DFT-PBE predicts that Sc₃Cd₂AgSn₃ (Amm2) has a cell volume per atom of 23.2 Å^3/atom.

DFT-PBE predicts that the (110) surface of bcc Fe (Im-3m) (4.0 Å film) has a mean density of states in a window of roughly ±0.2 eV centred on EF of 1.170 states/eV per atom, a spin polarization P close to the Fermi level of -54.90 % and a largest on-site spin moment of 2.585 Bohr magnetons.

PBE+D3(BJ) gives a sheet of W₂S₃Se (Cm) (1L nanosheet) (remark: doubtful) an E_vac − E_CBM of 3.90 eV.

rigid-ion Morse (force field) gives MgZn₅O₆ (P31m) a cell volume per atom of 11.7 Å^3/atom.

DFT (LDA) gives a sheet of 2H-VS₂ (2-layer slab) a workfunction of 6.15 eV.

PET-MAD-S 1.6+D3(BJ) (machine-learned potential) gives a sheet of rhombohedral WS₂ (1L nanosheet) a cleaving energy of 0.50 J/m^2.

DFT-PBEsol gives In replacing Al (next to 4 Ag and 8 Al) in AgAl₃ (Cmmm) (1-in-24 replacement) a mean density of states in a window of roughly ±0.4 eV centred on EF of 0.340 states/eV per atom.

DFT-PBE predicts that Pb substituting for Ga (site 4 of 5) in Ga5AlSb6 (P3m1) (1 in 15) has a calculated E_gap (HOMO-LUMO) of 0.000 eV.

DFT-PBEsol gives the (112̄0) surface of hexagonal TaSi₂ (thickness t = 8.7 Å) a workfunction of 4.23 eV. When TaSi2 (P6222) is measured, the work function is 4.71 eV (298 K).

rev-vdW-DF2 predicts that a sheet of WMoO₄ has an ionisation energy of 6.77 eV.

DFT-PBE gives the (112̄0) surface of CaCd₂P₂ (P3̄m1) (thickness t = 6.4 Å) an E_vac − E_CBM of 3.98 eV.

HSE06@PBE predicts that the (11-20) surface of InAlN2 (P3m1) (6.6 Å film) has an E_vac − E_CBM of 4.16 eV.

DFT-PBE gives the (101) surface of L10 NiFe (P4/mmm) (10.3 Å film) a surface energy of 2.14 J/m^2.

PW91 gives the (112̄0) surface of BeGeAs₂ (R3m) (thickness t = 5.7 Å) a calculated VBM–CBM gap of 0.00 eV.

PBE+D3(BJ) predicts that Mg₂Zn₂SeTe₃ (Pm) has a cell volume per atom of 28.9 Å^3/atom.

rVV10 predicts that a (0001) film of CoCu₂ (thickness ≈ 13 Å, indexed as {111} in the underlying cubic cell) has a net magnetic moment μ of 0.52 μB/atom.

MACE-MPA-0 (machine-learned potential) predicts that a neutral Nb-on-W antisite defect in NbW₂MoSe₈ (P6̄m2) (36-atom simulation cell, with respect to the elemental phases) (remark: doubtful: it includes the strain energy of another functional's geometry) has a defect formation enthalpy ΔHf of -1.07 eV.

DFT (r2SCAN) predicts that HfTiSi₂ (R3̄m) has a mean density of states in a window of roughly ±0.4 eV centred on EF of 0.222 states/eV per atom.

SCAN predicts that the (100) surface of YAl3N4 (C2/m) (19.8 Å film) has an E_vac − E_CBM of 2.35 eV.

DFT (LDA) predicts that cubic BaTiO₃ has a cell volume per atom of 12.3 Å^3/atom. When it is measured, the volume is 13.61 Å³/atom (diffraction).

GFN1-xTB (tight binding) predicts that NbWMo₂S₈ (P1) has a mean density of states in a window of roughly ±0.4 eV centred on EF of 0.364 states/eV per atom.

DFT-PBE gives the (110) surface of InBi (F4̄3m) (thickness t = 19.4 Å) a mean NN distance of 2.956 Å, a distance between the top and bottom atomic planes of the slab of 17.58 Å and a shortest nearest-neighbor distance of 2.939 Å.

optB88-vdW gives Zn replacing In in InN (1-in-18 replacement) (remark: doubtful: it includes the strain energy of another functional's geometry) an energy of substitution of 1.06 eV.

DFT-PBEsol gives the (110) surface of W₂MoSi₆ (I4/mmm) (thickness t = 4.5 Å) a surface energy of 2.46 J/m^2.

revPBE predicts that SiC₃ (P4̄m2) has a cell volume per atom of 8.1 Å^3/atom.

DFT-PBEsol gives Co2Si (Pnma) a unit-cell edge length a of 4.806 Å, a unit-cell edge length b of 3.672 Å, a length of lattice vector c of 6.970 Å, a ρ of 7.883 g/cc, a mean NN distance of 2.281 Å and a shortest nearest-neighbor distance of 2.269 Å. Experiment gives it a = 4.918, b = 3.738, c = 7.109 Å (diffraction, on the paper's own axes) and a density of 7.28 g/cm³ (C37).

DFT-PBEsol gives Cd substituting for In (11-fold site) in Ni2In3 (P-3m1) (1 in 18) a mean density of states in a window of roughly ±0.4 eV centred on EF of 0.361 states/eV per atom.

DFT-PBEsol predicts that a neutral Cu vacancy (site 1 of 2) in PdCu₂O₄ (C2/c) (simulation box of 28 atoms) has an average outward displacement of the defect's nearest neighbors of 0.142 Å and a largest host-atom relaxation distance of 0.189 Å.

revPBE+D3(BJ) gives the (0001) surface of corundum-type In₂O₃ (R3̄c) (thickness t = 9.7 Å) a calculated VBM–CBM gap of 1.52 eV. Experimentally, bulk In2O3 (corundum (α), R-3c) has an optical gap of 3.7 eV.

RPBE predicts that P replacing C (site 3 of 4) in Ta₅NbC₆ (P2/m) (with 8.33% phosphorus) has a mean density of states in a window of roughly ±0.4 eV centred on EF of 0.310 states/eV per atom.

MACE-MPA-0+D3(BJ) (machine-learned potential) gives Sn₂AsPCl₂ (Pm) a modulus of rigidity (Hill average) of 13.43 GPa, a polycrystalline Young's modulus (Hill) of 34.41 GPa and a polycrystalline Poisson's ratio ν (Hill average) of 0.281.

DFT-PBEsol gives the (11-20) surface of HfZrC2 (P-6m2) (6.7 Å film) a mean NN distance of 2.072 Å, a distance between the top and bottom atomic planes of the slab of 4.957 Å and a shortest nearest-neighbor distance of 1.540 Å.